DFT (LDA) predicts that CdHg5Te6 in C2 has a lowest optical phonon at the zone centre (negative if imaginary) of 22.74 cm⁻¹. MACE-MPA-0 (machine-learned potential) predicts that Mn2Ni2N in Cmmm has a lowest optical phonon at the zone centre (negative if imaginary) of 59.89 cm⁻¹. PET-OMat-S (machine-learned potential) predicts that La2FeAlO6 in P4/mmm has a lowest optical phonon at the zone centre (negative if imaginary) of 73.90 cm⁻¹. DFT-PBE gives LiH in Fm-3m ([110], [001] shear strain component = +5.4%) a lowest optical phonon at the zone centre (negative if imaginary) of 586.2 cm⁻¹, a mean electronic relative permittivity of 4.385 and a long-wavelength refractive index (mean over directions) of 2.094. In experiments on unstrained LiH (Fm-3m), the electronic permittivity is 3.61 and the refractive index is 1.9847 (at 589.2 nm, 298 K, prism refraction). MACE-MPA-0 (machine-learned potential) gives Li4BaMgSi2 in Pmm2 (remark: doubtful: it relaxed to a cell whose proportions differ from the given one's by over 8%) a lowest optical phonon at the zone centre (negative if imaginary) of -63.67 cm⁻¹. SevenNet-l3i5 (machine-learned potential) predicts that Hf2N in P4_2/mnm (+1.2% isotropic strain within the (001) plane) has a lowest optical phonon at the zone centre (negative if imaginary) of 33.37 cm⁻¹. DFT-PBE gives SiC in R-3m (+1.6% axial strain along [11-20] at fixed cross-section) a lowest optical phonon at the zone centre (negative if imaginary) of 198.2 cm⁻¹. DFT-PBE gives Hg4S2SeTe in P3m1 a lowest optical phonon at the zone centre (negative if imaginary) of 13.15 cm⁻¹. DFT-PBEsol gives LiSbSe2 in P3m1 a lowest optical phonon at the zone centre (negative if imaginary) of 64.87 cm⁻¹. DFT-PBEsol gives Li3Au in Fm-3m a lowest optical phonon at the zone centre (negative if imaginary) of 175.2 cm⁻¹. MACE-MPA-0+D3(BJ) (machine-learned potential) gives tetragonal BiOCl (+4.5% axial strain along [110] at fixed cross-section) a lowest optical phonon at the zone centre (negative if imaginary) of 34.73 cm⁻¹. DFT-PBEsol gives Cs2ZrI6 in Fm-3m a lowest optical phonon at the zone centre (negative if imaginary) of 13.59 cm⁻¹, a mean electronic relative permittivity of 4.773, a long-wavelength refractive index (mean over directions) of 2.185 and a birefringence (extraordinary less ordinary index) of 0.000. PET-OMat-S (machine-learned potential) predicts that MgZrHg6 in P-6m2 has a lowest optical phonon at the zone centre (negative if imaginary) of 14.18 cm⁻¹. EAM (force field) predicts that hexagonal close-packed Re (uniaxially strained by -1.6% along [1-100]) has a lowest optical phonon at the zone centre (negative if imaginary) of 122.9 cm⁻¹. Stillinger-Weber (force field) gives wurtzite GaN in P6_3mc (+2% isotropic strain within the (0001) plane) a lowest optical phonon at the zone centre (negative if imaginary) of 170.4 cm⁻¹. SevenNet-0 (machine-learned potential) predicts that BaSrHfSnO6 in Pmmm has a lowest optical phonon at the zone centre (negative if imaginary) of -54.61 cm⁻¹. Stillinger-Weber (force field) gives CdHg2Te3 in Cm a lowest optical phonon at the zone centre (negative if imaginary) of 42.21 cm⁻¹. DFT-PBEsol gives HfZn2 in Fd-3m (at the lattice parameters of HfW2) a lowest optical phonon at the zone centre (negative if imaginary) of 70.63 cm⁻¹. PBE+D3(BJ) predicts that 2H-WSe2 in P63/mmc (+1% biaxial strain in the (0001) plane, other dimensions held) has a lowest optical phonon at the zone centre (negative if imaginary) of 24.65 cm⁻¹, a mean electronic relative permittivity of 13.05 and a long-wavelength refractive index (mean over directions) of 3.613. In experiments on unstrained WSe2 (P63/mmc), the refractive index is 4.5 (at 589 nm, only one index listed). Tersoff (force field) predicts that wurtzite ZnO in P63mc (-1.2% uniaxial strain along [0001]) has a lowest optical phonon at the zone centre (negative if imaginary) of 146.3 cm⁻¹. PET-OMat-S (machine-learned potential) predicts that TiCoGe2 in Pmn21 has a lowest optical phonon at the zone centre (negative if imaginary) of 75.05 cm⁻¹. PET-MAD-S 1.6 (machine-learned potential) gives 211 MAX phase Nb2AlC (6 GPa) a lowest optical phonon at the zone centre (negative if imaginary) of 90.50 cm⁻¹. MACE-MPA-0 (machine-learned potential) predicts that Ba2GeMoO6 in P4/mmm has a lowest optical phonon at the zone centre (negative if imaginary) of -179.8 cm⁻¹. GFN1-xTB (tight binding) gives Hf2Ti5N7 in C2/m (C2/m atomic arrangement with 52% mixed pairs) a lowest optical phonon at the zone centre (negative if imaginary) of 97.09 cm⁻¹.